Simulation summary

When RhCuAl₂ (#123) is calculated with DFT-PBEsol, the computed E_gap is 0.00 eV. We ran r²SCAN0 on SeO₂ (#19) (at 3 GPa) and found that its computed E_gap is 5.90 eV. We ran evGW0@r²SCAN on B4P3As (P3m1) (+3.6% shear strain between [11-20] and [1-100]) and found that its computed E_gap is 1.19 eV. We ran optB88-vdW on Al₄N₂AsSb (#25) (+2% biaxial strain in the (100) plane, other dimensions held) and found that its computed E_gap is 0.00 eV. When AuAl (#11) (+1% uniaxial strain along [001]) is calculated with optB88-vdW, the computed E_gap is 0.00 eV. In the lab, unstrained AuAl (monoclinic B31, P21/m) shows a band gap of 0 eV (metallic, no gap). We ran evGW0@r²SCAN on tetragonal CaTiO₃ perovskite (+1.5% uniaxial strain along [110], other dimensions held) and found that its computed E_gap is 4.29 eV. When unstrained CaTiO3 (Pnma) is measured, the band gap is 3.4 eV (single crystal). We ran DFT-HSE06 on cubic double perovskite Sr₂AlNbO₆ (+2.25% biaxial strain in the (111) plane, other dimensions held) and found that its computed E_gap is 4.43 eV. We ran r²SCANh+SOC on SiS₂ (#14) and found that its computed E_gap is 4.12 eV. When BaGeV₂O₈ (#164) is calculated with HSE12, the computed E_gap is 5.06 eV. We ran MS1 on BiAlO₃ (#54) and found that its computed E_gap is 2.52 eV. We ran rev-vdW-DF2 on a sheet of AlSe (+2% biaxial strain in its plane) and found that its computed E_gap is 1.96 eV. When Zr2HgSn (P4/mmm) is calculated with DFT-HSE06, the computed E_gap is 0.00 eV.